{"compound": "TiTaSi4(1 1 0) surface", "space_group": "F222, orthorhombic", "system": "4.1 Å thick", "method": "r²SCAN", "surface energy [J/m²]": 2.05}
{"compound": "defect chalcopyrite CdGa2Se4", "space_group": "I-4", "system": "Hg substituting for Ga (site 1 of 2), 1 in 10", "method": "mBJ", "calculated widest gap near the Fermi level [eV]": 2.337, "calculated gap between filled and empty levels [eV]": 0.000, "observed": "undoped CdGa2Se4 (I-4): band gap = 2.43 eV"}
{"compound": "L12 Cu3Au", "space_group": "Pm-3m", "system": "neutral Au vacancy, 32-atom cell", "method": "GGA-PBE", "density of states within about 0.4 eV of the Fermi level [states/eV per atom]": 0.298}
{"compound": "GaAl4AsSb4", "space_group": "P1", "system": "Zn substituting for Al (site 1 of 4), 1 in 12", "method": "r²SCAN", "lattice constant a [Å]": 4.271, "lattice constant b [Å]": 6.075, "lattice constant c [Å]": 11.36, "mean distance from the doped site to its 4 nearest neighbours [Å]": 2.582, "change in volume per atom [%]": -0.372}
{"compound": "Ta2WMo2", "space_group": "Fmmm, orthorhombic", "method": "PET-OMAD-S (machine-learned potential)", "volume [Å³ per atom]": 16.3}
{"compound": "TiW6(1 1 0) surface", "space_group": "C2/m, monoclinic", "system": "4.3 Å thick", "method": "r²SCAN", "calculated band gap [eV]": 0.00}
{"compound": "1T-tin disulfide", "system": "two-dimensional structure, 1 ML", "method": "r2SCAN+D3(BJ)", "calculated band gap [eV]": 1.89, "observed": "SnS2 (P-3m1): band gap = 2.27 eV (monolayer)"}
{"compound": "W5Mo(0 1 0) surface", "space_group": "Cmmm, orthorhombic", "system": "9.0 Å thick", "method": "GGA-PBE", "mean distance to the nearest neighbour [Å]": 2.691, "distance between the film's outermost nuclei [Å]": 6.623, "shortest distance between two atoms [Å]": 2.676}
{"compound": "BaSrTi2O6 (BST50)", "space_group": "Cm, monoclinic", "system": "neutral titanium monovacancy (site 1 of 2), 30 atoms per supercell, pure elements as reference", "method": "SevenNet-0 (machine-learned potential)", "formation energy [eV]": 13.82}
{"compound": "ordered Mg0.5Zn0.5O(11-20) surface", "space_group": "R-3m, rhombohedral", "system": "7.5 Å thick", "method": "r2SCAN+D3(BJ)-ATM", "ionization energy [eV]": 4.88}
{"compound": "TiOsP", "space_group": "P-62m, hexagonal", "system": "titanium-site niobium, dopant: Nb, 11.1%", "method": "GGA-PBEsol", "lattice constant a [Å]": 6.208, "lattice constant c [Å]": 3.701, "mean distance from the doped site to its 15 nearest neighbours [Å]": 2.891, "change in volume per atom [%]": 0.462}
{"compound": "GeSb2Se4", "space_group": "R3m, rhombohedral", "system": "two-dimensional structure, 1 ML", "method": "rev-vdW-DF2", "remark": "doubtful", "electron affinity [eV]": 5.75}
{"compound": "SrPbHfTiO6", "space_group": "Pmmm, orthorhombic", "method": "r²SCAN", "remark": "doubtful: it includes the strain energy of another functional's geometry", "energy of mixing from Sr2HfTiO6 and Pb2HfTiO6 in the P4/mmm structure [meV/atom]": -0.565}
{"compound": "Na3SbSe2S2", "space_group": "Fmm2, orthorhombic", "method": "PBE0", "remark": "doubtful: it includes the strain energy of another functional's geometry", "energy of mixing from Na3SbS4 and Na3SbSe4 in the I-43m structure [meV/atom]": -3.768}
{"compound": "Zr2N2S", "space_group": "P63/mmc, hexagonal", "system": "sulfur-site antimony, 1 in every 8 substituted", "method": "r²SCAN", "remark": "doubtful", "calculated widest gap near the Fermi level [eV]": 0.350, "observed": "Zr2N2S (P63/mmc): optical gap = 2.9 eV (film, nanostructure, 99 nm, ellipsometry)"}
{"compound": "alpha-cadmium sulfate(1 0 0) surface", "space_group": "Pmn21, orthorhombic", "system": "6.5 Å thick", "method": "GGA-PBE", "electron affinity [eV]": 4.47}
{"compound": "Zn3SSeTe", "space_group": "P3m1, trigonal", "system": "sulfur-site chlorine (site 2 of 2), 1 in every 6 substituted", "method": "SevenNet-0 (machine-learned potential)", "substitution energy [eV]": -0.05}
{"compound": "ilmenite NiTiO3", "space_group": "R-3", "system": "(0001) surface, 13.6 Å film", "method": "GGA-PBEsol", "remark": "not the ground state", "work function [eV]": 6.72}
{"compound": "GaAlNP(11-20) surface", "space_group": "R3m, rhombohedral", "system": "3.5 Å thick", "method": "PET-MAD-S 1.6 (machine-learned potential)", "surface energy [J/m²]": 0.47}
{"compound": "Mo4S3Se3Te2", "space_group": "Pm, monoclinic", "system": "neutral tellurium monovacancy (site 2 of 2), supercell size: 24 atoms", "method": "optB86b-vdW", "calculated gap between filled and empty levels [eV]": 0.093}
{"compound": "Hf2ZrS4Se2", "space_group": "C2/m, monoclinic", "method": "GW (G0W0@PBEsol)", "calculated band gap [eV]": 1.25}
{"compound": "HgPb2Sn", "space_group": "Cm, monoclinic", "method": "GGA-PBE", "calculated band gap [eV]": 0.00}
{"compound": "SnCSi6", "space_group": "R3m", "method": "SevenNet-l3i5 (machine-learned potential)", "volume [Å³ per atom]": 19.2}
{"compound": "Mg2SnSiN4(1 0 0) surface", "space_group": "I-4, tetragonal", "system": "4.7 Å thick", "method": "MACE-MPA-0 (machine-learned potential)", "surface energy [J/m²]": 1.60}
{"compound": "TaN (tantalum nitride)", "space_group": "P-62m, hexagonal", "method": "GGA-PBEsol", "density of states within about 0.2 eV of the Fermi level [states/eV per atom]": 0.096}
{"compound": "Nb3Mo4", "space_group": "C2/m", "method": "DFT-LDA", "remark": "doubtful: it includes the strain energy of another functional's geometry", "formation energy [eV per atom]": -0.10}
{"compound": "Si6Sn3Ge2C", "space_group": "P3, trigonal", "method": "r²SCAN", "formation energy [eV per atom]": 0.21}
{"compound": "α′-CoFe(1 1 0) surface", "system": "9.9 Å thick", "method": "GGA-PBEsol", "magnetic moment [μB per atom]": 2.24}
{"compound": "SnPb3SSe2Te", "space_group": "Pmmm, orthorhombic", "method": "PET-OMat-S (machine-learned potential)", "volume [Å³ per atom]": 30.0}
{"compound": "ordered Ge0.9Si0.1", "space_group": "Cm, monoclinic", "system": "neutral germanium monovacancy (site 6 of 9), 30-atom cell, Si-rich growth conditions", "method": "PET-OMat-S (machine-learned potential)", "formation energy [eV]": 2.38}
{"compound": "ordered CdS0.5Se0.5", "space_group": "P3m1, trigonal", "method": "GGA-PBEsol", "lattice constant a [Å]": 4.219, "lattice constant c [Å]": 20.66}
{"compound": "akimotoite (magnesium metasilicate)", "method": "HSE06@PBE", "calculated widest gap near the Fermi level [eV]": 8.435, "calculated gap between filled and empty levels [eV]": 8.435, "observed": "MgSiO3 (enstatite, Pbca): band gap = 8.8 eV (300 K, normal-incidence specular reflectance)"}